Simulation summary

Task: estimate the r2SCAN result for tetragonal PdNbSi (I4mm).
Answer: atomic volume 14.9 Å3/atom

Task: estimate the HSE06 result for Ca2CdSi (Fm-3m).
Answer: atomic volume 25.4 Å3/atom

Task: estimate the PET-OMat-S (machine-learned potential) result for orthorhombic SnNi4Dy (Cmmm).
Answer: atomic volume 15.2 Å3/atom

Task: estimate the PBEsol result for tetragonal HgCdC4N4S4 (I-4).
Answer: atomic volume 21.4 Å3/atom

Q: What does r2SCAN give for Li3AlGa2O6 (P-31m)?
A: The atomic volume is 8.7 Å3/atom.

In the lab, NiSnF6 (R-3) shows a volume of 13.18 Å³/atom (diffraction).
Q: What does HSE06 give for NiSnF6 (R-3)?
A: The atomic volume is 14.0 Å3/atom.

Q: What does r2SCAN give for rhombohedral ZnMgBa6Se8 (R32)?
A: The atomic volume is 33.2 Å3/atom.

Task: estimate the HSE12s result for tetragonal Mn2BaSb2 (I4/mmm) (under uniaxial strain of +3% in the [100] direction) (remark: not the ground state; doubtful).
Answer: atomic volume 30.7 Å3/atom

Task: estimate the r2SCAN result for tetragonal Al3Ru2 (I4/mmm) (under uniaxial strain of +1% in the [100] direction).
Answer: atomic volume 13.6 Å3/atom

Task: estimate the PET-MAD-S 1.6 (machine-learned potential) result for tetragonal Hf5CN4 (I4/m) (under 6 GPa pressure).
Answer: atomic volume 11.5 Å3/atom

Q: What does BEEF-vdW give for orthorhombic AlMoV2 (Immm)?
A: The atomic volume is 14.4 Å3/atom.

Experimentally, HGaO2 (Pnma) has a volume of 8.19 Å³/atom (diffraction).
Task: estimate the MACE-MPA-0 (machine-learned potential) result for rhombohedral HGaO2 (R3m).
Answer: atomic volume 9.1 Å3/atom

Task: estimate the GFN1-xTB (tight binding) result for monoclinic B2AsP (Cm).
Answer: atomic volume 12.5 Å3/atom

Q: What does MACE-MPA-0 (machine-learned potential) give for hexagonal CdBaSe2 (P6_3/mmc)?
A: The atomic volume is 29.8 Å3/atom.

Q: What does rMS-RPBEl give for yavapaiite-type ZrBaP2O8?
A: The atomic volume is 15.8 Å3/atom.

Q: What does r2SCAN give for rhombohedral ZnCuPtBa (R3m)?
A: The atomic volume is 23.0 Å3/atom.

Q: What does PBEsol+D3 give for orthorhombic CdZn3Te4 (Amm2)?
A: The atomic volume is 31.0 Å3/atom.

Task: estimate the r2SCAN result for trigonal InVSbF6 (P3) (remark: doubtful: two programs disagree under PBEsol).
Answer: atomic volume 18.2 Å3/atom

Q: What does optB88-vdW give for orthorhombic La2Si (Cmcm)?
A: The atomic volume is 31.2 Å3/atom.

Q: What does PBEsol give for tetragonal B2AsN (P-4m2) (under 8 GPa pressure)?
A: The atomic volume is 9.1 Å3/atom.

Q: What does OFR2 give for Cd2MgBeS2Se2 (Pm)?
A: The atomic volume is 22.9 Å3/atom.

Task: estimate the HSE12s result for tetragonal GaAlNb8Ge2 (P422).
Answer: atomic volume 16.9 Å3/atom

Task: estimate the PET-OMAD-S (machine-learned potential) result for tetragonal AlNaS2 (P-4m2).
Answer: atomic volume 22.6 Å3/atom

Task: estimate the SevenNet-l3i5+D3(BJ) (machine-learned potential) result for MgCd3Hg2S6 (P3m1) (+1.6% uniaxial strain along [11-20]).
Answer: atomic volume 25.1 Å3/atom

Task: estimate the LDA+U result for CsMgZnBO3Br2 (R3).
Answer: atomic volume 23.4 Å3/atom

Task: estimate the PBEsol result for HfSnS4 (I-4).
Answer: atomic volume 27.8 Å3/atom

Q: What does PBEsol give for rhombohedral La2SH4 (R-3m)?
A: The atomic volume is 14.1 Å3/atom.

In experiments on SiS2 (I-42d), the volume is 21.34 Å³/atom (diffraction).
Q: What does r2SCAN give for tetragonal SiS2 (I-42d)?
A: The atomic volume is 22.3 Å3/atom.

Task: estimate the r2SCAN result for rhombohedral Al3ZnSc2 (R-3m).
Answer: atomic volume 17.6 Å3/atom

Task: estimate the AM05 result for monoclinic AuSbO2 (P2_1/m).
Answer: atomic volume 16.0 Å3/atom

Q: What does HISS give for AgZnVO4 (I-4) (+1.6% biaxial strain in the (100) plane)?
A: The atomic volume is 15.6 Å3/atom.

In the lab, unstrained GaN (P63mc) shows a volume of 11.52 Å³/atom (diffraction).
Task: estimate the BEEF-vdW result for rock-salt GaN (Fm-3m) (under uniaxial strain of -1% in the [001] direction).
Answer: atomic volume 9.7 Å3/atom